Simulation summary

GeO6SnZn2 (R3) (uniaxially strained by -1.5% along [0001]) was studied in HSE06@PBE, where its computed band gap equals 3.30 eV.
NbO3Pb (Pm-3m) was studied in DFT (PBEsol) (remark: without LO-TO splitting), where its highest zone-center phonon frequency equals 548 cm⁻¹.
LuAgH2F2 (R3m) was studied in r²SCAN+D4, where its computed smallest direct gap equals 3.046 eV.
A nanosheet of Se2V (+0.5% in-plane biaxial strain) was studied in DFT (PBEsol) (remark: not the ground state; doubtful), where its net magnetic moment equals 0.10 μB per atom.
B2O3 (R-3c) was studied in r²SCAN+rVV10, where its volume equals 9.6 Å³ per atom. As measured, B2O3 (P3121) has a volume of 9.05 Å³/atom (diffraction).
Within PW91, Ti2CN (R-3m) (on the lattice of Hf2CN) is found to have a computed band gap of 0.00 eV.
CoRuSi4 (R-3m) was studied in DFT (PBE), where its density of states within about 0.2 eV of the Fermi level equals 0.333 states/eV per atom.
Within r²SCAN+rVV10, SnZnO2 (Cmc21) is found to have a hole mass (harmonic mean over directions) of 0.655 m_e.
Within SevenNet-l3i5 (machine-learned potential), LaTiO2Se (P4/mmm) is found to have a volume of 16.3 Å³ per atom.
Within PET-OMAD-S (machine-learned potential), AlC2Mo3 MAX phase is found to have a bulk modulus of 212 GPa.
A sheet of Sb2Te3 (+2% biaxial strain in its plane) was studied in PBE+D4, where its ionization potential equals 5.04 eV.
Hg2STe (P3m1) (uniaxially strained by -2% along [0001]) was studied in DFT (PBEsol) (remark: without LO-TO splitting), where its highest zone-center phonon frequency equals 244 cm⁻¹.
Cu2O4PbTi (I-4m2) (under 5 GPa) was studied in DFT (PBEsol) (remark: doubtful), where its density of states within about 0.2 eV of the Fermi level equals 0.279 states/eV per atom.
w-BN (P63mc) (uniaxially strained by +1.5% along [0001]) was studied in DFT-LDA, where its static dielectric constant equals 6.8. When unstrained BN (phase not stated) is measured, the static permittivity is 7.1 (298 K, from infrared measurement).
Within DFT (PBE), Pd (Fm-3m) is found to have a volume of 15.3 Å³ per atom. Experimentally, it has a volume of 14.75 Å³/atom (diffraction).
Sc3InN4 (R-3m) was studied in PET-OMAD-S (machine-learned potential), where its volume equals 11.5 Å³ per atom.